A Sn substitutional on Si in tetragonal WSi₂ in No. 139 (sublattice concentration 1/18) was studied in MACE-MPA-0 (machine-learned potential), where its substitution energy equals 2.49 eV. When MgO (Fm-3m) is measured, the shear modulus is 132 GPa (298 K), the Young's modulus is 315 GPa (ceramic, 293 K), the C11 is 291 GPa (single crystal), the C12 is 92 GPa (cubic, single crystal, 298 K), the C44 is 155.8 GPa (single crystal, 300 K) and the Poisson's ratio is 0.184 (rock salt, 293 K, Hill average of single-crystal constants, resonance). MgO in No. 225 was studied in rVV10, where its shear modulus (Hill average) equals 119.4 GPa, its Young's modulus (Hill average) equals 284.3 GPa, its elastic constant C11 equals 275.1 GPa, its elastic constant C12 equals 91.83 GPa, its elastic constant C44 equals 142.6 GPa and its Poisson's ratio (Hill average) equals 0.190. Within PBEsol, the (110) face of sinoite (Si₂N₂O) (4.7-Å-thick slab) is found to have an ionization energy of 6.83 eV. Within WC, Sc2AgTiN4 in P-6m2 is found to have a density of states within about 0.4 eV of the Fermi level of 0.209 states/eV per atom.